DFT results

formula, symmetry, system, theory, remark, highest phonon wavenumber at q = 0 (without LO–TO splitting) [cm^-1], measured
CaO₆V₂, #12, "under uniaxial strain of +1% in the [001] direction, other dimensions fixed", PBEsol, "doubtful: a control may not isolate what it is meant to, or may not be quite as described; without LO-TO splitting", 991, "unstrained CaO6V2 (C2/m): highest zone-centre phonon = 958 cm⁻¹ (powder, Raman spectroscopy)"